Simulation summary

Formula; Space group; Theory; Remark; Calculated electronic band gap [eV]; observed
RbSr2BiO5; Immm; HSE06; -; 2.86; -
Hg2Cd3SeS4; I-4m2, #119; r2SCAN+rVV10; -; 0.49; -
Sm3AuO6; P-1, #2; HSE06; 4f levels left out; 3.58; -
ThFe4Al8; I4/mmm, #139; r²SCAN; -; 0.00; -
LiBaSb; P63/mmc; r2SCAN+rVV10; -; 1.04; -
Rb3TlO3; P21/c, #14; HSE06; -; 2.90; -
Ba4Hf3TiO12; P4/mmm, #123; r²SCAN; -; 2.25; -
KZnP; P63/mmc, #194; r²SCAN; -; 1.35; -
Sn2Se3; Pnma, #62; HSE06+D3; -; 0.46; -
CaLa2Se4; I-42d, #122; G0W0 with spin-orbit coupling; -; 2.99; -
defect chalcopyrite ZnGa2Te4; -; HSE06; -; 1.89; band gap 1.35 eV (defect chalcopyrite, 298 K)
K2As2P; Fmmm, #69; HSE06; -; 0.99; -
Nd3AuO; Cmcm, #63; HSE06; 4f levels left out; 0.00; -
NiIr3Si2; P21/m; r²SCAN; -; 0.00; -
Cu2BeGeSe4; I-4, #82; HSE06; -; 1.52; -
Sr3Al2As4; C2/c, #15; an optimally tuned hybrid with spin-orbit coupling; -; 1.98; -
MgGa2SnAs4; I-42m, #121; HSEsol; -; 1.14; -
Pt2Cu5; C2/m, #12; r²SCAN; -; 0.00; -
theta-Al2O3; -; DD-RSH-CAM; -; 8.67; band gap 7.4 eV (θ)
InSb2Te; P4/mmm, #123; LDA; -; 0.00; -
Al4SiC4; Pnma, #62; HSE06; -; 2.04; Al4SiC4 (hexagonal wurtzite-type Al4SiC4, P63mc): band gap 2.5 eV (phase modulated spectroscopic ellipsometry)
PaCF; R-3m, #166; HSE06; -; 1.39; -
LiCdBO3; P-1, #2; HSE06; -; 4.26; -
H-LaBO3; P21/m; HSE06+D3; -; 6.32; -